Calculated properties

With MACE-MPA-0 (machine-learned potential), we obtain for AlGaB3N2P3 [Cm] a bulk elastic modulus of 85 GPa.

Calculations on CHf4N3 [Pm-3m] with DFT (LDA) yield a density of states within about 0.4 eV of the Fermi energy of 0.249 states/eV per atom and a mixing energy relative to HfN and HfC in the Fm-3m structure of -43.45 meV atom⁻¹.

Calculations on a neutral vacancy on the aluminum sublattice (V_Al) (next to 8 Al, 2 Ta, 1 Ti and 1 W) in Al18Ta4TiW [Cmmm] (supercell of 48 atoms) with DFT-PBEsol yield a mean radial shift ⟨Δr⟩ of the defect's first neighbours (negative if inward) of -0.058 angstrom and a largest host-atom relaxation distance of 0.155 angstrom.

Calculations on neutral germanium on the carbon site (Ge_C) in CGe2Si5 [I-4] (32 atoms per supercell, pure elements as reference) with WC (remark: doubtful: it includes the strain energy of another functional's geometry) yield a formation energy E_f of 0.87 eV.

Calculations on Sc2BiO4Br [P4/mmm] with DFT-PBE yield a cell volume per atom of 18.8 A^3/atom.

With DFT-PBE, we obtain for the (110) surface of zinc-blende GaN [F-43m] (9.7 Å film) an average distance from each atom to its closest neighbor of 1.925 angstrom, a slab thickness d between the centres of the outermost atoms of 8.108 angstrom and a shortest interatomic distance of 1.862 angstrom.

Calculations on Cd4MgS6Zn [P3m1] with DFT-r2SCAN yield a unit-cell edge length a of 4.074 angstrom and a c of 20.05 angstrom.

With DFT-PBEsol, we obtain for neutral hydrogen at an interstitial site (H_i) in C2SiTi [P63mc] (supercell of 32 atoms) a calculated largest E_g near the Fermi energy of 1.021 eV and a calculated energy gap between occupied and unoccupied states of 0.000 eV.

Calculations on a (10-10) surface slab of CV2 (ca. 10 Å thick, outermost vanadium exchanged for niobium) with DFT-PBE yield a density of states within about 0.2 eV of the Fermi energy of 0.731 states/eV per atom and a largest atomic spin magnetic moment of 0.000 μ_B.

With PET-OMAD-S+D3(BJ) (machine-learned potential), we obtain for ordered ZnS0.6Se0.2Te0.2 [Imm2] an E_form of -0.68 eV atom⁻¹.

When GeO2 (hexagonal, P3121) is measured, the formation enthalpy is -132.2 kcal/mol (298 K). Calculations on GeO2 [P63/mmc] with MACE-MPA-0+D3(BJ) (machine-learned potential) yield an E_form of -1.67 eV atom⁻¹.

Calculations on a nitrogen dopant on an oxygen site (N_O) (6-fold site) in barium cuprate [Cmcm] (doped with 6.25% nitrogen) with DFT-r2SCAN yield a density of states within about 0.4 eV of the Fermi energy of 0.272 states/eV per atom.

When TiSi2 (Fddd) is measured, a = 4.8, b = 8.268, c = 8.552 Å (diffraction, on the paper's own axes). Calculations on C54 titanium disilicide with DFT-PBEsol yield a unit-cell edge length a of 4.757 angstrom, a b-axis lattice constant of 8.169 angstrom and a c of 8.510 angstrom.

With DFT-PBE, we obtain for the Fe2Ru (001) surface [Fmmm] (12.4 Å thick layer) an average distance from each atom to its closest neighbor of 2.499 angstrom, a slab thickness d between the centres of the outermost atoms of 10.40 angstrom and a shortest interatomic distance of 2.433 angstrom.

With DFT (LDA), we obtain for the ordered TaAs0.5P0.5 (100) surface [Imm2] (5.0 Å thick layer) a density of states within about 0.2 eV of the Fermi energy of 0.706 states/eV per atom.

With HSE06@PBE, we obtain for a sheet of InGaSe2 [Cm] (2 layers) (remark: doubtful) an ionization potential (IP) of 5.89 eV.